Computed values

## Ta2Ga2C (space group P63/mmc)
r2SCAN+rVV10 results
rigidity modulus: 94 GPa
elastic modulus: 239 GPa

## monoclinic ThB2O5 (space group No. 15)
DFT-r2SCAN results
energy gain upon hole self-trapping: 0.71 eV
hole polaron level above the VBM: 2.32 eV

## trigonal LiTa2N3 (space group No. 151)
DFT-r2SCAN results
atomic volume: 10 Å³ per atom

## trigonal ZnBe3Te4 (space group No. 156), H(i) defect
r2SCAN+rVV10, against HSE06's band edges results
EC − ED: 2.12 eV
acceptor transition level relative to the valence band maximum: 0.26 eV
depth of the deepest CTL from the closest band edge: 0.26 eV
defect formation energy of interstitial hydrogen in the +1 charge state for EF at the top of the valence band: 1.85 eV

## KCo2ThN2 (space group P42/mcm)
DFT-r2SCAN results
remark: the magnetic order is undecided
net magnetization: 0.5 μB/atom

## rhombohedral yttrium(III) sulfate (space group No. 167)
PBEsol ΔSCF, scaled to measurement results
estimated energy of the first Ce³⁺ 4f–5d absorption band: 4.19 eV

## monoclinic AuHf30SbC15TeBr28 (space group No. 8)
DFT-r2SCAN results
formation enthalpy: -1.3 eV per atom

## CsCuZnHfS4 (space group Ama2)
r2SCAN+rVV10 results
crystal density: 4.53 g/cm³
decomposition energy (negative if stable): 146 meV atom⁻¹
E_coh per atom: 4.43 eV per atom

## hexagonal Co9ZnGe2 (space group No. 194)
DFT-r2SCAN results
net magnetization: 1.2 μB/atom

## cubic Sc4MgCu3 (space group No. 229)
DFT-r2SCAN results
formation enthalpy: -0.1 eV per atom

## (001) monoclinic Ni5IrTe4 surface (space group No. 6), sites: 1
RPA, on RPBE's structures results
hydrogen adsorption energy in the random phase approximation: -0.39 eV

## orthorhombic LiCaBiMoO6 (space group No. 33)
HSEsol results
net magnetization: 0.0 μB/atom

## cubic aluminum arsenide
r2SCAN+rVV10 results
bulk modulus B0: 77 GPa
measured: bulk modulus 77 GPa (zincblende)

## Mg3IrO6 (space group Ia-3)
DFT-r2SCAN results
net magnetization: 0.0 μB/atom

## (0001) trigonal Al2Si2O7 surface (space group No. 162)
DFT-r2SCAN results
γ_surf: 1.7 J/m2

## MgAl2SiP4 (space group I-42m), (102) surface, slab: large
the study of adsorption in HSE06+D4 (starting from r2SCAN's structures) results
remark: at this coverage
HSE06+D4 adsorption energy of hydrogen: -0.19 eV

## monoclinic MgSc8(SH)6Se2S8 (space group No. 5)
DFT-r2SCAN results
formation enthalpy: -1.5 eV per atom

## LuH (space group Fm-3m)
DFT-r2SCAN results
net magnetization: 0.0 μB/atom

## Ga2SiSe (space group Pna21)
DFT-HSE06 results
computed smallest direct gap: 1.52 eV
computed band gap with SOC: 1.45 eV
crystal density: 4.37 g/cm³
decomposition energy (negative if stable): 53 meV atom⁻¹

## MgSn2S3 (space group Pnma)
DFT-HSE06 results
net magnetization: 0.0 μB/atom

## (101) monoclinic TiGe2F8 surface (space group No. 14)
r2SCAN+rVV10 results
γ_surf: 0.1 J/m2

## tetragonal Ti4Al3Si (space group No. 139)
DFT-r2SCAN results
net magnetization: 0.0 μB/atom

## orthorhombic ZrSn (space group No. 63)
DFT-r2SCAN results
atomic volume: 23 Å³ per atom

## (001) monoclinic sodium thioantimonate surface (space group No. 5)
DFT (LDA) results
remark: perhaps lowered by a distortion
γ_surf: 0.4 J/m2